Computed values

Formula & Space group & Case & Functional & Calculated direct gap E$_g$,dir [eV] & measured \\
\hline
GaAl3N4 & P-43m & +1.6% biaxial strain in the (001) plane, other dimensions held & PBE+D3 & 3.331 & Al0.75Ga0.25N (alloy, wurtzite, P63mc): band gap = 5.25 eV (film, 300 K, deep-UV photoluminescence) \\
Cd2Zn2S3Se & P3m1 & +3% biaxial strain in the (0001) plane, other dimensions held & HSE06@PBE & 1.667 & - \\
Cd3SeTe2 & P3m1 & +1% uniaxial strain along [0001] & HSE06@PBE & 0.878 & - \\
6H-CdI$_2$ & P$\bar{3}$m1, trigonal & +3% biaxial strain in the (0001) plane & PBE+D3 & 2.146 & CdI2 (P63mc): smallest direct gap = 3.8 eV (at an unstated temperature, by optical reflectivity, on a single crystal) \\
demicheleite-(Br) (BiSBr) & Pnma & -3% biaxial strain in the (100) plane & PBE+D3 & 2.008 & BiSBr (Pnma): smallest direct gap = 1.97 eV (nanostructure, diffuse reflectance) \\
trigonal Ga$_3$PAs$_2$ & P3m1, trigonal & +3.38% shear strain between [1-100] and [0001] & HSE06@PBE & 1.518 & - \\
orthorhombic BaSrZrTiO$_6$ & Pmmm, orthorhombic & -2.4% uniaxial strain along [010], other dimensions held & GGA-PBE & 2.338 & - \\
rhombohedral KNbO$_3$ & R3m, rhombohedral & - & r2SCAN meta-GGA & 3.780 & - \\
SnWO5 & Pm & - & PBE0@PBE & 3.366 & - \\
tetragonal H$_2$O & P4$_2$nm, tetragonal & - & HSE06@PBE & 7.730 & H2O (ice, P63/mmc): optical gap = 7.4 eV (ultraviolet absorption edge) \\
rhombohedral Al$_2$PAs & R3m, rhombohedral & +1% biaxial strain in the (0001) plane & GGA-PBE & 1.980 & - \\
orthorhombic Zr$_2$O$_3$Te & Pmm2, orthorhombic & - & GGA-PBE & 0.672 & - \\